Computed values

When CsAlF4 (P-62m) is measured, the volume is 16.12 Å³/atom (diffraction). CsAlF4 (P4/mmm, tetragonal) was studied in GGA-PBEsol, where its average volume per atom equals 15 Å³/atom.

Within DFT-LDA, CdMn2O4 (Imma, orthorhombic) (remark: doubtful: the gap is so narrow that the bands may be crossed or inverted) is found to have a calculated E_gap of 0.1 eV.

Within r2SCAN meta-GGA, CsK2TlCl4 (P2/m, monoclinic) ((010) biaxial strain, ε = +1.5%) is found to have a d_max from K to its first coordination shell of 3.275 Å and a strain component in the direction normal to (010) of -1.347 %.

Within HSE06 hybrid DFT, Ta3NbW2Ag2 (Pmm2) (at 12 GPa) is found to have a density of states N(E) averaged over approximately EF ± 0.2 eV of 0.678 states/eV per atom.

BaPb2 (P-3m1, trigonal) was studied in SG4, where its average volume per atom equals 36 Å³/atom.

Within MACE-MPA-0 (machine-learned potential), Cs4CdZnSn2 (C2/m) (on the lattice of Rb4CdZnSn2) is found to have a B0 of 17 GPa.

AuS2TaO7 (Cmcm, orthorhombic) (keeping the AgS2TaO7 lattice) was studied in r²SCAN+D3(BJ), where its onset of the high-absorption region (α ≥ 10/μm) equals 3.971 eV, its reflectivity at 589 nm equals 14.24 %, its refractive index n (λ = 589 nm) equals 2.211, its imaginary part of the refractive index at 589 nm equals 0.035, its refractive index n (λ = 193 nm) equals 1.621 and its imaginary part of the refractive index at 193 nm equals 1.291.

Within HSE06 hybrid DFT, CsGeS3 (P-1, triclinic) (keeping the CsSnS3 lattice) is found to have a calculated min. direct gap of 2.547 eV.

ordered Ba0.25Sr0.75O2 (Fmmm, orthorhombic) (uniaxial strain ε = -1% along [001]) was studied in HSE06 hybrid DFT, where its average volume per atom equals 16 Å³/atom.

Within DFT-LDA, TiS2Br2 (C2/m, monoclinic) is found to have a calculated E_gap of 0.8 eV.

SrCaIrGaO6 (Cm, monoclinic) (uniaxial strain ε = +2% along [001]) was studied in r2SCAN meta-GGA, where its highest spin magnetic moment among all atomic sites equals 1.104 μB, its strain energy equals 3.067 meV/atom and its tension-positive uniaxial stress equals 4.434 GPa.

Within r2SCAN meta-GGA, Pb3ZrTi2O9 (P4/mmm, tetragonal) (at a pressure of 1.5 GPa) is found to have an average volume per atom of 13 Å³/atom.

NbWCr4 (Pmma) was studied in r2SCAN meta-GGA (remark: doubtful: it includes the strain energy of another functional's geometry), where its E_f equals 0.2 eV atom⁻¹.

Pd3In2Sn3 (R-3m) was studied in optB88-vdW, where its density of states N(E) averaged over approximately EF ± 0.2 eV equals 0.373 states/eV per atom.

In experiments on SnSSe (alloy, P-3m1), the band gap is 1.59 eV (nanostructure, diffuse reflectance). Within optB88-vdW, SnSSe (R3m, rhombohedral) is found to have a calculated E_gap of 0.0 eV.

Within GGA-PBEsol, MnFe6 (C2/m, monoclinic) (uniaxial strain ε = +2% along [010]) (remark: not the ground state; doubtful) is found to have a d_max from Fe to its first coordination shell of 2.460 Å and a ⟨ε⊥⟩ of -0.324 %.

CaP2O4 (I4/mmm, tetragonal) was studied in TASK, where its directional harmonic mean hole mass ⟨1/mh*⟩⁻¹ equals 0.729 m0.

Within rVV10, CFN (I4mm, tetragonal) (at a pressure of 4 GPa) is found to have an average volume per atom of 13 Å³/atom.

Within HSE06 hybrid DFT, Ti6In2N (P-3m1, trigonal) (at a pressure of 4.5 GPa) is found to have an average volume per atom of 16 Å³/atom.

ordered W0.5Mo0.5Co (P4/mmm, tetragonal) was studied in GGA-PBEsol, where its average volume per atom equals 13 Å³/atom.

Within r2SCAN meta-GGA, Y5LiIn4 (P4/mmm, tetragonal) is found to have a calculated density of 5.762 g/cm³, a mean nearest-neighbor separation of 3.234 Å, a unit-cell edge length a of 3.645 Å, a c lattice constant of 19.75 Å and an average of the 8 shortest interatomic distances from the Li site of 3.196 Å.

Within rVV10, C22H12Te4 (P-1, triclinic) is found to have a calculated E_gap of 0.7 eV.

Measurements on unstrained Ni2GeO4 (spinel, Fd-3m) find an ordered moment of 2.2 μB (for Ni, neutron diffraction). Ni2GeO4 (Fd-3m, cubic) (+3% strain along the [110] axis, no transverse cell relaxation) was studied in HSE06 hybrid DFT, where its highest spin magnetic moment among all atomic sites equals 1.720 μB, its strain energy equals 8.861 meV/atom and its tension-positive uniaxial stress equals 9.370 GPa.

ZrMnPt2 (Pmmm, orthorhombic) ((001) biaxial strain, ε = +1%) was studied in PBEsol+DMFT (remark: not the ground state), where its long-time d-shell moment in the paramagnet (maximum over sites) equals 3.055 μB and its largest instantaneous d-shell magnetic moment equals 3.329 μB.

When unstrained IrMn (P4/mmm) is measured, the volume is 13.53 Å³/atom (diffraction). IrMn (P4/mmm, tetragonal) ((001) biaxial strain, ε = +1.5%) was studied in r2SCAN meta-GGA, where its average volume per atom equals 14 Å³/atom.

LuC2 (C2/m, monoclinic) was studied in PET-OMat-S (machine-learned potential), where its polycrystalline shear modulus in the Voigt-Reuss-Hill approximation equals 70.90 GPa, its aggregate Young's modulus Y (VRH) equals 175.5 GPa, its νH equals 0.238, its isotropic aggregate VP equals 4.803 km s⁻¹, its speed of sound (shear waves, polycrystal) equals 2.817 km s⁻¹ and its Debye characteristic temperature from elastic data equals 402.5 K.

Within WC, Co2CrGaO6 (R3, rhombohedral) (+1.6% (0001) biaxial strain, out-of-plane dimension fixed) is found to have a highest spin magnetic moment among all atomic sites of 2.477 μB.

Measurements on unstrained MgTe (P63mc) find a volume of 33.00 Å³/atom (diffraction). MgTe (P42/mnm, tetragonal) (uniaxial strain ε = -1% along [100]) was studied in r2SCAN meta-GGA, where its average volume per atom equals 35 Å³/atom.

Within BEEF-vdW, In2AlP2As (P3m1, trigonal) is found to have an average volume per atom of 26 Å³/atom.

Within r2SCAN meta-GGA, Pt3CuAl2 (P3m1, trigonal) (keeping the Ni3CuAl2 lattice) is found to have a B0 of 469 GPa.

Within r²SCAN+D3(BJ), As2S2Se (R-3m) is found to have an E_f of -0.1 eV atom⁻¹.

Experiment gives CrN (phase not stated) an ordered moment of 2.36 μB (for Cr, 4.2 K, low-temperature distorted phase, neutron diffraction). Within r²SCAN+SOC, CrN (I4/mmm, tetragonal) is found to have a density of states N(E) averaged over approximately EF ± 0.4 eV of 0.178 states/eV per atom, a highest spin magnetic moment among all atomic sites of 2.579 μB and a largest magnitude of the atomic orbital moment μL of 0.022 μB.